Within DFT (r2SCAN), Li$_{3}$CaMnN$_{3}$ (R$\bar{3}$) is found to have a largest atomic magnetic moment of 1.62 Bohr magnetons, a volume magnetization μ$_{0M}$ of 0.00 T and an E(lowest non-FM order) − E(FM) of -93 meV per magnetic atom.
The (12$\bar{1}$) surface of Nd$_{2}$MgTiO$_{6}$ (P2$_{1}$/m) was studied in DFT (r2SCAN) (remark: 4f levels left out), where its ionization energy equals 5.9 eV.
Y2Ru2Al (I4/mmm) was studied in DFT (r2SCAN), where its V/N equals 20 Å³ per atom.
MgAlH$_{5}$ (C2/c) was studied in DFT (r2SCAN), where its E$_{form}$ equals -0.1 eV/atom.
Within r²SCAN+rVV10, HfGe$_{2}$N$_{4}$ (P$\bar{3}$m1) is found to have a V/N of 12 Å³ per atom.
BeScAlO$_{4}$ (Pnma) was studied in DFT (r2SCAN), where its mass per unit volume equals 3.66 g/cm^3, its energy above the convex hull of competing phases equals 1 meV per atom and its cohesive energy per atom equals 6.67 eV/atom.
Nb$_{3}$Rh$_{2}$Pb$_{2}$ (I4/mmm) was studied in r²SCAN+rVV10, where its total magnetic moment per atom equals 0.0 μB per atom.
Within DFT (r2SCAN), Li$_{2}$Ba$_{2}$LaP$_{2}$ (R$\bar{3}$m) is found to have a largest atomic magnetic moment of 0.13 Bohr magnetons, a volume magnetization μ$_{0M}$ of 0.07 T and an absolute DOS spin polarization at E$_{F}$ of 19 %.
TiCuSn (P6$_{3}$mc) was studied in DFT (r2SCAN), where its bulk modulus equals 108 GPa.
Experiment gives PbO2 (P42/mnm) a volume of 13.87 Å³/atom (diffraction). beta-PbO$_{2}$ (P4$_{2}$/mnm) was studied in HSE06+D3, where its V/N equals 14 Å³ per atom.
the 3C-SiC NV⁻ colour centre with Ge in a side position, strain components of (−2, −2, 0)% and isotopic abundances of 2.4% ¹³C and 2% ²⁹Si was studied in r²SCAN hyperfine tensors, where its expected number of nuclear memories per defect equals 0.555.
Within DFT (PBE), the (110) surface of Th$_{5}$Ge$_{2}$S$_{3}$ (I4/mmm) is found to have a specific surface energy of 0.8 J/m^2.